Compound; Space group; System; Method; μe (AMSET, 300 K) [cm²/(V s)]; Seebeck coefficient calculated with AMSET at room temperature and an electron concentration of 10¹⁹ cm⁻³ [μV K⁻¹]; AMSET-calculated power factor (PF) at room temperature, maximised over electron concentration [μW/(cm K²)]; measured
LiNbO3-type SnZnO3; R3c; temperature: 300, carriers: electrons, doping: 19; AMSET in r²SCAN with spin-orbit coupling; 194; -103; 3.2; SnZnO3 (phase not stated): electron mobility 15 cm²/(V s) (film, 1e+20 carriers per cm³, Hall mobility, approximate value)
zinc blende MgSe; F-43m; temperature: 300, carriers: electrons, doping: 19; AMSET in r²SCAN; 198; -129; 4.3; -
BeGeAs2; I-42d; temperature: 300, carriers: electrons, doping: 19; AMSET in r²SCAN with spin-orbit coupling; 651; -258; 29.1; -
Ca4Al6O13; I-43m; temperature: 300, carriers: electrons, doping: 19; AMSET in r²SCAN; 33; -182; 2.9; -
Ba3CoC3N3; P63/m; temperature: 300, carriers: electrons, doping: 19; AMSET in r²SCAN with spin-orbit coupling; 12; -279; 5.9; -
AlZnAsSe; R3m; temperature: 300, carriers: electrons, doping: 19; AMSET in r²SCAN with spin-orbit coupling; 635; -103; 7.3; -
barium hafnium oxide Ba4HfO6; R-3c; temperature: 300, carriers: electrons, doping: 19; AMSET in r²SCAN with spin-orbit coupling; 2; -388; 9.7; -
6H-SiC; P63mc; temperature: 300, carriers: electrons, doping: 19; AMSET in r²SCAN; 1320; -360; 52.2; electron mobility 400 cm²/(V s) (6-layer polytype, 300 K, handbook's upper value for pure samples)